DFT results

Experiment gives HgIn (R-3m) a = 3.572, c = 13.168 Å (diffraction). Within DFT (PBE), rhombohedral HgIn in R-3m, No. 166 is found to have a lattice constant a of 3.682 Å and a lattice constant c of 13.97 Å.
trigonal ordered Si0.5Sn0.25Ge0.25 in P31m, No. 157 was studied in DFT (PBEsol), where its lattice constant a equals 7.030 Å, its lattice constant c equals 6.699 Å, its density equals 4.301 g/cm³, its mean distance to the nearest neighbour equals 2.429 Å and its mean distance from Ge to its 4 nearest neighbours equals 2.464 Å.
Within DFT (PBEsol), Zn substituting for Hg (site 2 of 2) in Hg6Si2O7 in C2/m (1 in 12) is found to have a lattice constant a of 11.74 Å, a lattice constant c of 6.022 Å, a mean distance from the doped site to its nearest neighbour of 1.926 Å and a change in volume per atom of -0.491 %.
orthorhombic ordered K0.8Na0.2Cl in Immm, No. 71 was studied in DFT (PBEsol), where its lattice constant a equals 4.307 Å, its lattice constant b equals 6.163 Å and its lattice constant c equals 21.71 Å.
A Bi_Se center (site 1 of 2) in monoclinic elemental selenium in C2, No. 5 (8.33% Bi-doped, under +2% (11-20) epitaxial strain) was studied in DFT (PBEsol), where its lattice constant a equals 7.171 Å, its lattice constant b equals 3.946 Å, its lattice constant c equals 5.239 Å, its mean distance from the doped site to its 2 nearest neighbours equals 2.771 Å and its change in volume per atom equals -0.055 %.
Within PBE+D3(BJ), TiMoS4 in P-6m2 is found to have a lattice constant a of 3.220 Å and a lattice constant c of 11.86 Å.
rhombohedral Al3O6Sc in R3, No. 146 was studied in r2SCAN meta-GGA, where its lattice constant a equals 4.914 Å and its lattice constant c equals 13.22 Å.
A Bi_S center in trigonal Mg6O4SSe in P-3m1, No. 164 (substitution level 1/4) was studied in DFT (PBEsol), where its lattice constant a equals 3.251 Å, its lattice constant c equals 16.57 Å, its mean distance from the doped site to its 6 nearest neighbours equals 2.703 Å and its change in volume per atom equals 3.077 %.
Within DFT (PBE), an Al_Si center in rhombohedral ordered Ge0.875Si0.125 in R3m, No. 160 (substitution level 1/4) is found to have a lattice constant a of 4.055 Å, a lattice constant c of 39.80 Å, a mean distance from the doped site to its 4 nearest neighbours of 2.480 Å and a change in volume per atom of 0.540 %.
rhombohedral ordered Mg0.5Hg0.5S in R3m, No. 160 was studied in r2SCAN meta-GGA, where its lattice constant a equals 4.108 Å, its lattice constant c equals 19.95 Å, its density equals 4.939 g/cm³, its mean distance to the nearest neighbour equals 2.481 Å and its mean distance from Mg to its 4 nearest neighbours equals 2.467 Å.
When Mg (P63/mmc) is measured, a = 3.209, c = 5.21 Å (hcp, 298 K). hcp Mg in P63/mmc was studied in DFT (PBEsol), where its lattice constant a equals 3.175 Å and its lattice constant c equals 5.153 Å.
Within DFT (PBE), tetragonal HfO8Si2Sn in I-4m2, No. 119 is found to have a lattice constant a of 6.608 Å, a lattice constant c of 6.055 Å, a density of 6.046 g/cm³, a mean distance to the nearest neighbour of 1.724 Å and a mean distance from Hf to its 8 nearest neighbours of 2.190 Å.
Within DFT (PBEsol), a Br_S center in beta-mercury(II) sulfide (substitution level 1/16) is found to have a lattice constant a of 5.936 Å, a mean distance from the doped site to its 4 nearest neighbours of 2.930 Å and a change in volume per atom of 2.428 %.
In the lab, LuF3 (Pnma) shows a density of 8.44 g/cm³. Within DFT (PBEsol), trigonal lutetium(III) fluoride in P-3c1, No. 165 is found to have a lattice constant a of 6.646 Å, a lattice constant c of 6.841 Å, a density of 8.831 g/cm³, a mean distance to the nearest neighbour of 2.252 Å and a shortest distance between two atoms of 2.222 Å.
Within DFT (PBEsol), trigonal Ag3As2Ca3P in P31m, No. 157 is found to have a lattice constant a of 7.054 Å and a lattice constant c of 4.206 Å.
A Cu_Mn center in monoclinic HgMnSe2 in Cm, No. 8 (substitution level 1/8) was studied in DFT (PBE), where its lattice constant a equals 7.362 Å, its lattice constant b equals 4.243 Å, its lattice constant c equals 7.379 Å, its mean distance from the doped site to its 4 nearest neighbours equals 2.464 Å and its change in volume per atom equals -1.504 %.
Within DFT-LDA, a Sb_Sn center (site 2 of 2) in orthorhombic ordered Sn0.75Ge0.25O2 in Immm, No. 71 (substitution level 1/6) is found to have a lattice constant a of 6.281 Å, a lattice constant b of 6.613 Å, a lattice constant c of 6.602 Å, a mean distance from the doped site to its 6 nearest neighbours of 2.036 Å and a change in volume per atom of 1.642 %.
Within PBE+D3(BJ), Ga4Te2SeS in P3m1 is found to have a lattice constant a of 3.906 Å and a lattice constant c of 16.00 Å.
In the lab, PtTe (R-3m) shows a = 3.961, c = 19.815 Å (ZrCl-type rhombohedral, 200 K, hexagonal setting, single crystal x-ray diffraction). rhombohedral PtTe in R-3m, No. 166 was studied in r²SCAN+D3(BJ), where its lattice constant a equals 3.958 Å, its lattice constant c equals 20.16 Å, its density equals 11.76 g/cm³, its mean distance to the nearest neighbour equals 2.597 Å and its mean spacing of the layers equals 6.719 Å.
Within DFT (PBEsol), a Si_N center in tetragonal AsIn2N in P-4m2, No. 115 (25% Si-doped) is found to have a lattice constant a of 4.052 Å, a lattice constant c of 5.535 Å, a mean distance from the doped site to its 4 nearest neighbours of 2.551 Å and a change in volume per atom of 7.442 %.
Within DFT (PBE), a Ni_V center in hexagonal MoN2V in P6_3/mmc, No. 194 (substitution level 1/8) is found to have a lattice constant a of 2.804 Å, a lattice constant c of 11.01 Å, a mean distance from the doped site to its 6 nearest neighbours of 2.157 Å and a change in volume per atom of 0.534 %.
Within r2SCAN meta-GGA, monoclinic C2HfN2Ti3 in Pm, No. 6 is found to have a lattice constant a of 5.341 Å, a lattice constant b of 3.088 Å and a lattice constant c of 5.354 Å.
Within r2SCAN meta-GGA, a Zn_Al center in tetragonal ordered Ga0.6Al0.4N in I-4m2, No. 119 (25% Zn-doped) is found to have a lattice constant a of 3.158 Å, a lattice constant c of 22.43 Å, a mean distance from the doped site to its 4 nearest neighbours of 2.019 Å and a change in volume per atom of 1.530 %.
Within rev-vdW-DF2, monoclinic B5InN6 in Cm, No. 8 is found to have a lattice constant a of 4.533 Å, a lattice constant b of 7.678 Å, a lattice constant c of 6.485 Å and a β of the conventional cell of 109.5 °.
monoclinic NbRbSe3 in Pm, No. 6 was studied in DFT (PBEsol), where its lattice constant a equals 5.291 Å, its lattice constant b equals 4.827 Å and its lattice constant c equals 5.291 Å.
S substituting for Se in MgHgSe2 in P-4m2 (1 in 16) was studied in DFT (PBE), where its lattice constant a equals 4.347 Å, its lattice constant c equals 6.034 Å, its mean distance from the doped site to its 4 nearest neighbours equals 2.554 Å and its change in volume per atom equals -0.901 %.
Within r2SCAN meta-GGA, monoclinic Ge2O6Sn in C2, No. 5 is found to have a lattice constant a of 9.162 Å, a lattice constant b of 4.933 Å, a lattice constant c of 5.856 Å, a density of 4.517 g/cm³, a mean distance to the nearest neighbour of 1.769 Å and a β of the conventional cell of 90.03 °.
orthorhombic HgPb3SeTe3 in Amm2, No. 38 was studied in DFT (PBEsol), where its lattice constant a equals 4.532 Å, its lattice constant b equals 12.12 Å, its lattice constant c equals 9.268 Å, its density equals 8.377 g/cm³, its mean distance to the nearest neighbour equals 2.900 Å and its shortest distance between two atoms equals 2.889 Å.
Ga substituting for Cd (next to 6 S) in Cd4S3Te in R-3m (1 in 16) was studied in r2SCAN meta-GGA, where its lattice constant a equals 3.954 Å, its lattice constant c equals 39.06 Å, its mean distance from the doped site to its 6 nearest neighbours equals 2.634 Å and its change in volume per atom equals -0.416 %.
Within r2SCAN meta-GGA, a Nb_Mo center (site 1 of 3) in hexagonal MoN2Ti in P-6, No. 174 (11.1% Nb-doped) is found to have a lattice constant a of 5.082 Å, a lattice constant c of 5.679 Å, a mean distance from the doped site to its 6 nearest neighbours of 2.149 Å and a change in volume per atom of 0.448 %.
Within DFT-LDA, a Pb_In center (site 1 of 2) in rhombohedral Al2AsIn2Sb3 in R3m, No. 160 (substitution level 1/8) is found to have a lattice constant a of 4.379 Å, a lattice constant c of 43.14 Å, a mean distance from the doped site to its 4 nearest neighbours of 2.870 Å and a change in volume per atom of 1.107 %.
orthorhombic HfO4Sn in Cmmm, No. 65 (biaxial ε_∥ = +3% on (001) ≡ {001}_tet) was studied in DFT (PBEsol), where its lattice constant a equals 6.977 Å, its lattice constant b equals 7.029 Å and its lattice constant c equals 3.140 Å.